Calculated properties

hexagonal KNi3Ge2 (potassium nickel germanide) in P63/mmc | DFT-r2SCAN | proportion of the equilibrium crystal habit covered by {0001} faces 40.1 %
monoclinic Pb4MnSn11Te16 (lead manganese tin telluride) in Cm, (0 2 1) surface | r2SCAN+rVV10 | surface energy γ 0.34 J/m2
monoclinic InMg2SbN4 in Pc | DFT-r2SCAN | density 5.07 g cm⁻³ | energy relative to the most stable decomposition products 8 meV atom⁻¹ | cohesion energy 3.88 eV atom⁻¹
monoclinic InZr2S4 (indium zirconium sulfide) in Cm | r2SCAN+rVV10 | atomic volume 24.7 Å³/atom
monoclinic Sn2Cd2SbAs3(1 1 0) surface in C2 | r2SCAN+rVV10 | surface energy γ 0.71 J/m2
cubic As5Se8(3 1 1) surface in F-43m | r2SCAN+rVV10 (remark: perhaps lowered by a distortion) | surface energy γ 0.25 J/m2
MgAl2O4 spinel in Fd-3m | DFT-HSE06 | atomic volume 9.4 Å³/atom [lab value: volume 9.45 Å³/atom (diffraction)]
tetragonal Y-Pd-Sn compound YPd5Sn in P4/mmm | DFT-r2SCAN | atomic volume 18.0 Å³/atom
tetragonal BaLi2GeTe4 in I-42m | DFT-r2SCAN | modulus of rigidity 14 GPa | elastic modulus 36 GPa
orthorhombic RbGdHgS3 (rubidium gadolinium mercury sulfide) in Cmcm | r2SCAN+rVV10 | density 5.54 g cm⁻³ | energy relative to the most stable decomposition products 24 meV atom⁻¹ | cohesion energy 3.98 eV atom⁻¹
rhombohedral In3Te2 (indium telluride) in R-3m, (0001) surface | RPBE | surface energy γ 0.09 J/m2
orthorhombic KGaSb4 (potassium gallium antimonide) in Pnma | DFT-HSE06 | calculated E_g^dir 0.76 eV
HfTiC2 in R-3m | DFT-PBEsol | density 9.38 g cm⁻³ | energy relative to the most stable decomposition products 46 meV atom⁻¹ | D(E_F) 0.15 per eV per atom
orthorhombic CaNb3O6 (calcium niobium oxide) in Immm, element: Nb | PBEsol+U+V (U and V by linear response) | band gap calculated with PBEsol+U+V 0.61 eV
ScTi2N3 in P-3m1, (01-14) surface | DFT-r2SCAN | surface energy γ 1.40 J/m2
hexagonal Ti3SnC2 (titanium tin carbide) in P63/mmc | DFT (LDA) | magnetization M 0.00 μ_B/atom